Simulation summary

compound  symmetry  case  lab value  theory  result
Ca₃Ga  P4/mmm  -  -  DFT (LDA)  density of states within about 0.2 eV of the Fermi energy 0.850 states/eV per atom; average vF 3.586 10⁵ m/s; Voigt–Reuss–Hill shear modulus 18.06 GPa; Hill Young's modulus EH 44.65 GPa; elastic constant C11 57.77 GPa; elastic constant C12 7.64 GPa
L10 iron platinum  -  at 8 GPa  FePt (P4/mmm): ordered moment = 2.8 μB (for Fe, by neutron diffraction, on a bulk sample)  PBEsol+SOC  density of states within about 0.2 eV of the Fermi energy 0.658 states/eV per atom; maximum local spin moment 2.756 μB; largest orbital moment magnitude on any atom 0.058 μB
LaCu₂Si  Cmcm  -  -  vdW-DF3-opt2  density of states within about 0.2 eV of the Fermi energy 0.547 states/eV per atom
Pd₅CuP  P4/mmm  -  -  DFT-PBEsol  density of states within about 0.2 eV of the Fermi energy 0.541 states/eV per atom